Computed values

Calculations on the (100) surface of ZrTiO4 in I-4m2 (3.9 Å film) with PBE yield an E_vac − E_CBM of 3.65 eV. Calculations on an indium-for-silicon substitution (next to 2 C) in Si2CGe in Pmm2, #25 (sublattice concentration 1/16) with PBE yield an average DOS within approximately ±0.4 eV of the Fermi level of 0.159 states/eV per atom. Calculations on CoNiGeSi in P2_1, #4 with PET-OMat-S (machine-learned potential) yield a ΔHf of -0.33 eV/atom. Calculations on a sulfur-for-nitrogen substitution (site 6 of 6) in Hf2ZrTa3N6 in P3m1, #156 (sublattice concentration 1/24) with r²SCAN (remark: doubtful: two programs disagree under PBEsol) yield a substitution energy of 3.21 eV. With PBEsol, we obtain for the (100) surface of TiTaCo2Si2 in Pmn21 (5.5 Å film) an E_surf of 3.08 J m⁻². Calculations on a freestanding sheet of rhombohedral graphite (carbon) in R-3m, #166 (5-layer) with r²SCAN+rVV10 (remark: doubtful) yield an E_vac − EF of 4.37 eV. Experimentally, C (P63/mmc) has a work function of 4.8 eV (film, 7 layers, Kelvin probe force microscopy in ultra-high vacuum). Calculations on alpha-iron(III) oxide with r²SCAN yield an average DOS within approximately ±0.4 eV of the Fermi level of 0.197 states/eV per atom, a spin polarization P close to the Fermi level of -21.32 % and a largest local spin magnetic moment μ_spin of 4.183 Bohr magnetons. When it is measured, the ordered moment is 4.9 μB (α, for Fe). Calculations on PbSi3C4 in P3m1, #156 with PET-OMat-S (machine-learned potential) (remark: without LO-TO splitting) yield an ω_max(Γ) of 878 cm-1. With PET-OMAD-S (machine-learned potential), we obtain for neutral hydrogen in an interstitial position in ordered HgTe0.5Se0.5 in P-4m2, #115 (32-atom cell, μi = μi(pure element)) a defect formation energy of 0.29 eV. Calculations on a (100)-oriented surface of InCu3O2 in P2, #3 (thickness t = 4.5 Å) with PBEsol yield an E_surf of 0.63 J m⁻². With PBE, we obtain for Ta2Nb2CN2 in F222 an average DOS within approximately ±0.4 eV of the Fermi level of 0.437 states/eV per atom. Calculations on CsBa3 in Fm-3m, #225 with PBEsol yield an incompressibility of 6 GPa. With PBE0, we obtain for a titanium-for-gallium substitution in Li3SrGaTe4 in P-43m, #215 (sublattice concentration 1/4) (remark: doubtful) a theoretical widest band gap in the vicinity of the Fermi level of 2.045 eV and a total magnetic moment per cell of 1 Bohr magnetons. Calculations on the (110) surface of chalcopyrite CuGaSe2 in I-42d (9.8 Å film) with PBE yield an E_vac − E_CBM of 4.03 eV. In the lab, CuGaSe2 (I-42d) shows an electron affinity of 4 eV. Calculations on a (110)-oriented surface of rock-salt NaCl (thickness t = 6.0 Å) with PBE yield an E_vac − E_CBM of 2.07 eV. In the lab, NaCl (Fm-3m) shows an electron affinity of 0.5 eV (single crystal, from Ag vacuum threshold minus Ag contact barrier, internal photoemission threshold). Calculations on a (100)-oriented surface of anti-rutile dititanium nitride (thickness t = 7.4 Å) with PBEsol yield a ⟨dNN⟩ of 2.026 Å, a slab thickness between the outermost nuclei of 6.285 Å and a min. internuclear distance of 1.964 Å. Calculations on a (001)-oriented surface of Ag2Cd in Immm, #71 (thickness t = 13.5 Å) with PBEsol yield an E_vac − EF of 4.25 eV. Calculations on a tellurium-for-chlorine substitution in Cs2AgYCl6 in I4/mmm, #139 (sublattice concentration 1/18) with PBEsol yield a lattice parameter along the a axis of 7.445 Å, a c-axis length of 10.87 Å, an avg. dopant–NN distance (2 neighbors) of 2.835 Å and a change in cell volume per atom of 2.143 %. With PBE, we obtain for cubic BTO a max. Γ phonon freq. (computed cell) of 706.5 cm-1. Calculations on LiSrAlIn2P4 in P-42m, #111 with PBE (remark: doubtful: it includes the strain energy of another functional's geometry) yield a ΔHf of -0.49 eV/atom. Calculations on a (10-11)-oriented surface of indium in R-3m, #166 (thickness t = 8.6 Å) with RPBE (remark: doubtful: it includes the strain energy of another functional's geometry) yield an E_surf of 0.19 J m⁻². In the lab, In (I4/mmm) shows a mean surface energy of 0.6 J/m². Calculations on Ag3NbO4 in C2/c, #15 with PW91 (remark: doubtful) yield a direction-averaged hole mass mh (harmonic mean) of 1.512 m_0. Calculations on a (110)-oriented surface of diamond-cubic germanium in Fd-3m, #227 (6.1 Å thick hydrogen-passivated film) with PBE yield an E_vac − E_VBM of 4.61 eV. Calculations on a (010)-oriented surface of SnGe2SeTe2 in Cm, #8 (thickness t = 10.4 Å) with HSE06@PBE yield a theoretical smallest valence-to-conduction band gap at the same k-point of 0.875 eV. With LDA, we obtain for a (100)-oriented surface of Ta2NbAl9 in C2/m, #12 (thickness t = 13.6 Å) an E_surf of 1.91 J m⁻². With PBEsol, we obtain for a neutral W vacancy in K2WO4 in C2/m (28-atom cell) a total magnetic moment per cell of 6 Bohr magnetons and a largest local spin magnetic moment μ_spin of 1.373 Bohr magnetons. Calculations on a (0001)-oriented surface of corundum vanadium(III) oxide in R-3c, #167 (thickness t = 9.5 Å) with PBEsol yield an E_vac − EF of 3.31 eV. Experiment gives V2O3 (R-3c) a work function of 4.9 eV (average for clean surface). Calculations on the (010) surface of SnSi2N4 in P21/m (4.6 Å film) with PBEsol yield an E_vac − E_VBM of 5.78 eV. Calculations on a neutral nitrogen interstitial in ordered Ta0.25Nb0.75N in Pmm2, #25 (32-atom cell, μi = μi(pure element)) with LDA yield a defect formation energy of 4.02 eV. Calculations on a tantalum-for-zirconium substitution in ZrMoS3Te in P3m1, #156 (sublattice concentration 1/4) with PBE+D3(BJ) yield a lattice parameter along the a axis of 3.300 Å, a c-axis length of 12.79 Å, an avg. dopant–NN distance (3 neighbors) of 2.441 Å and a change in cell volume per atom of -1.487 %. With PET-OMat-S (machine-learned potential), we obtain for a neutral Cu interstitial in Pb5Se3Te2 in C2/m (30-atom cell, from the pure elements) a defect formation energy of 0.71 eV. With PW91, we obtain for a (110)-oriented surface of body-centered cubic tungsten (thickness t = 4.5 Å) (remark: doubtful: it includes the strain energy of another functional's geometry) an E_surf of 3.12 J m⁻². Measurements on W (Im-3m) find a mean surface energy of 2.9 J/m² (crystal-vapour).